Calculated properties

r2SCAN run on Be1 Hg1 S2 [P-4m2] (remark: doubtful: two programs disagree under PBEsol) finished: κ_ph ∥ c at room temperature = 1.658 W/(m K)
r2SCAN run on In2Ga3AlAs6 [P3m1] (remark: doubtful) finished: κ_ph ∥ c at room temperature = 12.05 W/(m K)
r2SCAN run on Al3 In1 P4 [R3m] (remark: doubtful) finished: κ_ph ∥ c at room temperature = 15.95 W/(m K)
r2SCAN run on Hg4 S5 Zn1 [R3m] (remark: doubtful) finished: κ_ph ∥ c at room temperature = 0.562 W/(m K)
r2SCAN run on Al5 As4 Bi4 Ga3 [R3m] (remark: doubtful; metallic, and in good metals electrons carry most of the heat; the lattice part leaves out scattering by electrons, so may be too high) finished: κ_ph ∥ c at room temperature = 6.035 W/(m K)
r2SCAN run on NaTaO3 [R-3] (remark: doubtful) finished: κ_ph ∥ c at room temperature = 2.754 W/(m K)
PBEsol run on Cd1 Se2 Zn1 [P63mc] (remark: doubtful) finished: κ_ph ∥ c at room temperature = 4.710 W/(m K)
PBEsol run on Cd1 S1 Se4 Zn4 [R3m] (remark: doubtful: two programs disagree under PBEsol) finished: κ_ph ∥ c at room temperature = 4.319 W/(m K)
PBEsol run on Cu1 P1 S2 Tl2 [I-4m2] (remark: doubtful; metallic, and in good metals electrons carry most of the heat; the lattice part leaves out scattering by electrons, so may be too high) finished: κ_ph ∥ c at room temperature = 2.984 W/(m K)
PBEsol run on Sc2YAl3N6 [P3m1] (remark: doubtful) finished: κ_ph ∥ c at room temperature = 8.200 W/(m K)
r2SCAN run on As1 Be1 Na1 [P4/nmm] (remark: doubtful: two programs disagree under PBEsol) finished: κ_ph ∥ c at room temperature = 3.571 W/(m K)
r2SCAN run on Al3 As5 B2 [R3m] (remark: doubtful: the k-mesh, or the interpolation on it, may be too coarse) finished: κ_ph ∥ c at room temperature = 25.64 W/(m K)
r2SCAN run on Zn5SSe3Te [R3m] (remark: doubtful) finished: κ_ph ∥ c at room temperature = 7.982 W/(m K)
PBEsol run on Cd2 S2 Te3 Zn3 [R3m] (remark: doubtful) finished: κ_ph ∥ c at room temperature = 2.068 W/(m K)
PBEsol run on As3 Ga2 In1 [P63mc] (remark: doubtful) finished: κ_ph ∥ c at room temperature = 11.38 W/(m K)
r2SCAN+D3(BJ) run on 1T-SnSe2, 1 GPa (remark: doubtful) finished: κ_ph ∥ c at room temperature = 1.995 W/(m K); vs expt.: SnSe2 (P-3m1) at ambient pressure: thermal conductivity 0.9 W/(m K) (single crystal, along c, 300 K, laser flash)